Calculated properties

Calculations on AlFeLa2O6 (I4/m) with HLE17 (remark: not the ground state) yield a maximum spin magnetic moment on a single atom of 0.983 Bohr magnetons.

Calculations on Rb4HgSb2 (R-3m) with DFT (r2SCAN) yield an atomic volume of 49.7 Å³/atom.

Calculations on ordered ZrSe0.5S0.5 (Imma) with GFN1-xTB (tight binding) (remark: doubtful: it relaxed to a cell whose proportions differ from the given one's by over 8%) yield a computed band gap Eg of 0.00 eV.

With DFT (PBEsol), we obtain for RbSiH2 (C2) an average high-frequency dielectric constant of 3.560 and a long-wavelength index of refraction (isotropic average) of 1.887.

Calculations on CuAu-ordered Ga0.5Al0.5As (P-4m2) (at 8 GPa) with DFT (r2SCAN) yield a cell length a of 3.898 Å, a lattice parameter c of 5.500 Å, a mass density of 4.898 g cm⁻³, a mean nearest-neighbour distance of 2.384 Å, a shortest Al nearest-neighbour distance of 2.383 Å and a distance from aluminum to the furthest atom in its first coordination sphere of 2.383 Å.

Calculations on Sc2SbSe (P4/mmm) (on the lattice of In2SbSe) with DFT (r2SCAN) yield a mean nearest-neighbour distance of 2.960 Å and a ⟨dNN⟩ (Sc site, 6-fold coordination) of 2.982 Å.

Calculations on V3TaTi4C4 (R3m) with DFT (r2SCAN) yield a ΔEf of -0.63 eV/atom.

With rVV10, we obtain for Ga4TeSeS2 (Cm) (+2% biaxial strain in the (100) plane) (remark: doubtful: the gap is so narrow that the bands may be crossed or inverted) a computed band gap Eg of 0.10 eV.

With GFN1-xTB (tight binding), we obtain for open-framework Si (Si24) (Cmcm) (+3.38% shear strain between [010] and [001]) (remark: without LO-TO splitting) a highest optical phonon frequency at Γ of 476 cm⁻¹. As measured, unstrained Si (Fd-3m) has a highest zone-centre phonon of 520 cm⁻¹ (Raman scattering).

With HSE12s, we obtain for Sn4NiCo (R-3m) a computed band gap Eg of 0.00 eV.

Calculations on SnAl2ZnN4 (I-42m) with DFT (r2SCAN) yield an electron band mass of 0.22 mₑ.

Calculations on SrSnO2 (Pmmn) with MACE-MPA-0 (machine-learned potential) (remark: without LO-TO splitting) yield a highest optical phonon frequency at Γ of 637 cm⁻¹.

With DFT (r2SCAN), we obtain for Ga2Cu3Y (Cmmm) a λe-ph of 0.349 and an electronic mean free path ℓ at 300 K of 10.33 nm.

With r2SCAN+SOC, we obtain for Ga2VTi3N2 (P3m1) a DOS near EF (about ±0.2 eV) of 0.512 states/eV per atom.

Calculations on CdAu2SiSe4 (I-42m) with DFT (r2SCAN) yield a mass density of 6.968 g cm⁻³, a mean nearest-neighbour distance of 2.430 Å, a cell length a of 5.888 Å, a lattice parameter c of 11.69 Å and a ⟨dNN⟩ (Au site, 4-fold coordination) of 2.601 Å.

With DFT (PBEsol), we obtain for ordered Cd0.75Mg0.25Te (P-4m2) a computed direct band gap of 1.016 eV.

Calculations on Zn2Hg2SeS3 (P1) (on the lattice of Zn2Cd2SeS3) with hybrid DFT (HSE06) yield a softest optical mode frequency at q = 0 (negative if unstable) of 26.96 cm⁻¹.

With r2SCAN+SOC, we obtain for In2Au3Zr2 (R-3m) a DOS near EF (about ±0.2 eV) of 0.602 states/eV per atom.

With DFT (PBEsol), we obtain for TiSi3C4 (P3m1) an atomic volume of 10.9 Å³/atom.

With hybrid DFT (HSE06), we obtain for ordered Mo0.5W0.5Si2 (Cmmm) a ΔEf of -0.46 eV/atom.

Calculations on Ga2Pt3Ba (P6/mmm) with DFT (LDA) yield a computed band gap Eg of 0.00 eV.

With DFT (r2SCAN), we obtain for Cu2Ge (Fm-3m) a softest optical mode frequency at q = 0 (negative if unstable) of 143.4 cm⁻¹.

Calculations on TiCu2Ag2S4 (I-42m) with DFT (r2SCAN) yield a computed direct band gap of 1.931 eV.

With DFT (r2SCAN), we obtain for MoFe2Al (Fm-3m) (remark: not the ground state; doubtful; without LO-TO splitting) a highest optical phonon frequency at Γ of 333 cm⁻¹.

With PET-MAD-S 1.6+D3(BJ) (machine-learned potential), we obtain for CdZn3Be2SeS3Te2 (P1) a ΔEf of -0.80 eV/atom.

Calculations on OsMn2Si (F-43m) with DFT (PBEsol) (remark: not the ground state) yield a bulk modulus B of 274 GPa.

Calculations on D022 Ni3V with DFT (r2SCAN) yield a DOS near EF (about ±0.4 eV) of 0.766 states/eV per atom.

With DFT (r2SCAN), we obtain for AuPt2 (I4/mmm) a resistivity–mean free path product in the basal plane of 6.254 10⁻¹⁶ Ω m² and a product of resistivity and electron mean free path along the c direction of 7.787 10⁻¹⁶ Ω m².

With r2SCAN+SOC, we obtain for AgK2As (Cmcm) an atomic volume of 29.7 Å³/atom. Measurements on AgK2As (C2221) find a volume of 29.86 Å³/atom (diffraction).

With DFT (PBEsol), we obtain for Bi3InAg4Sb4 (Pm) (on the lattice of Ag4InSn3Sb4) (remark: without LO-TO splitting) a highest optical phonon frequency at Γ of 157 cm⁻¹.

Calculations on MoNi2Ga (P4/mmm) with DFT (PBEsol) (remark: without LO-TO splitting) yield a highest optical phonon frequency at Γ of 252 cm⁻¹.

Calculations on CdLiKO2 (P3m1) with MACE-MPA-0 (machine-learned potential) yield a softest optical mode frequency at q = 0 (negative if unstable) of 90.38 cm⁻¹.